DFT results

| formula | symmetry | system | experiment | method | remark | result |
|---|---|---|---|---|---|---|
| VBaO₃ | Pm-3m | - | - | GGA-PBEsol | - | average DOS within approximately ±0.2 eV of the Fermi level 0.339 states/eV per atom; spin polarization P close to the Fermi level 11.53 %; maximum site-projected spin moment 0.269 μB |
| NiLaGeN | P4/nmm | - | - | GGA-PBEsol | - | ΔH_f -1.0 eV/atom |
| half-Heusler PtTiGe | - | - | - | SCAN+rVV10 | - | hole effective mass (harmonic mean over directions) 0.600 m0 |
| Heusler SnCo₂Ti | Fm-3m | +3% biaxial strain in the (110) plane, other dimensions held | unstrained SnCo2Ti (Fm-3m): saturation moment per atom = 0.5 μB (low temperature compared to Tc, SQUID magnetometry) | rSCAN | - | total magnetic moment per atom 0.5 μ_B/atom |
| Te₃As₄ | R-3m | +2.4% biaxial strain in the (0001) plane, other dimensions held | - | r2SCAN+D3(BJ) | - | average DOS within approximately ±0.2 eV of the Fermi level 0.065 states/eV per atom; E_strain 12.21 meV/atom; mean in-plane stress (negative in compression) 3.084 GPa |
| SnAg₅ | R32 | - | - | DFT-LDA | doubtful: it includes the strain energy of another functional's geometry | ΔH_f 0.0 eV/atom |
| IrHf₂Si₂ | C2/m | - | - | r²SCAN | - | unit-cell parameter a 10.02 Å; b-axis lattice constant 3.964 Å; lattice parameter c 9.390 Å; crystallographic density D_x 12.27 g/cm3; mean nearest-neighbour distance 2.516 Å; interaxial angle β in the conventional cell 118.6 ° |
| Bi6S2Te7 | C2/m | -3% biaxial strain in the (100) plane | - | HSE06+D3(BJ) | - | calculated band gap 1.0 eV |
| monteponite (cadmium monoxide) | - | -1% biaxial strain in the (001) plane | unstrained CdO (Fm-3m): volume = 12.95 Å³/atom (diffraction) | GGA-PBEsol | - | volume per atom 13 A^3/atom |
| MoVHf₂N₂ | Amm2 | - | - | r²SCAN | - | volume per atom 13 A^3/atom |
| Fe2S3N | C2/m | C2/m order with 0% unlike pairs | - | r²SCAN | - | ΔH_f -0.1 eV/atom |
| Sn₂AuNiPd₄ | Pmmm | - | - | GGA-PBEsol | without LO-TO splitting | highest-frequency Γ mode without LO–TO splitting 208 cm^-1 |